First-principles data

formula, space group, method, minimum vertical QP gap in eigenvalue-only self-consistent GW with fixed W (evGW0) [eV], experiment
Al3GaN4, "Pm, #6", evGW0 from r2SCAN, 5.76, "Al0.75Ga0.25N (alloy, wurtzite, P63mc): band gap = 5.25 eV (film, 300 K, deep-UV photoluminescence)"
ZnIn2GeN4, I-42m, evGW0 from r2SCAN, 1.67, -
GeMg2Se4, "Pnma, #62", evGW0 from r2SCAN, 3.34, "band gap = 2.02 eV (orthorhombic, single crystal)"
NaCl-type SrTe, -, evGW0 from r2SCAN, 4.34, smallest direct gap = 3.6 eV (optical spectroscopy)